Calculations on a free-standing 2D crystal of r-BN (2 layers thick) with rev-vdW-DF2 yield a theoretical smallest direct gap of 4.514 eV. As measured, BN (hexagonal (layered), P63/mmc) has a smallest direct gap of 6.42 eV (film, 300 K, photocurrent excitation spectroscopy).
With HSE06@PBE, we obtain for a free-standing 2D crystal of δ-GaSe in #186 (2 layers thick) a theoretical smallest direct gap of 2.377 eV. Experiment gives GaSe (P63mc) a band gap of 3.5 eV (film, 1 layer, 77 K, scanning tunnelling spectroscopy).